Calculated properties

## MoTe2OF5 [P-1, #2]
r²SCAN+rVV10 results
volume: 19 Å³/atom

## Ti2V10W3Ag5 [P4/mmm]
r2SCAN results
volume: 15 Å³/atom

## Hf2CI2 [C2/m, #12], no spin
r²SCAN+rVV10 results
volume: 24 Å³/atom

## K2WO4 [C2/m, #12]
r2SCAN results
volume: 18 Å³/atom
expt.: volume 18.36 Å³/atom (diffraction)

## LiAl7As6Se2 [Pmc2_1, #26]
r²SCAN+rVV10 results
volume: 23 Å³/atom

## BaBi4Ti4O15 [Cmc21]
r²SCAN+U results
volume: 13 Å³/atom

## LiGeSe2 [P2_1/c, #14]
r²SCAN+D4 results
volume: 25 Å³/atom
expt.: LiGeSe2 (P-1): volume 23.17 Å³/atom (296 K, diffraction)

## MnCoPtSn [P4/nmm]
r2SCAN results
volume: 15 Å³/atom

## Ba3ZnTa2O9 [P-3m1, #164]
HSEsol results
volume: 13 Å³/atom

## Li2O [Fm-3m, #225]
HSEsol results
volume: 8 Å³/atom
expt.: volume 8.22 Å³/atom (diffraction)

## Fe5Ge [P-3m1, #164]
r2SCAN results
volume: 12 Å³/atom

## Sr4CrO6 [R-3c]
r2SCAN results
volume: 14 Å³/atom

## Zn7Ge(SH)12F4 [C2, #5]
r2SCAN results
volume: 18 Å³/atom

## MoReSi4 [P4/mmm, #123]
r2SCAN results
volume: 13 Å³/atom

## Ti5N4 [P-1, #2]
r2SCAN results
volume: 10 Å³/atom

## Zr5Pd6Sn9 [R3m, #160]
r2SCAN results
volume: 23 Å³/atom

## CuAl2 [Fddd]
r2SCAN results
volume: 14 Å³/atom
expt.: CuAl2 (I4/mcm): volume 14.96 Å³/atom (diffraction)

## Chevrel-phase Mo3S4, no spin
r2SCAN results
volume: 19 Å³/atom
expt.: Mo3S4 (R-3): volume 18.99 Å³/atom (diffraction)

## Li4Ru6Ga2Al5 [I4/mmm]
r2SCAN results
volume: 15 Å³/atom

## VSiSe3 [R-3, #148]
r²SCAN+rVV10 results
volume: 22 Å³/atom

## Ba2MoO4 [I4/mmm, #139]
r2SCAN results
volume: 16 Å³/atom

## Hg3Bi2Sb2 [R-3m, #166]
r²SCAN+D4 results
volume: 30 Å³/atom

## Ge2TeSe [R3m]
HSEsol results
volume: 24 Å³/atom

## IrIn [Cmcm, #63]
r2SCAN results
volume: 18 Å³/atom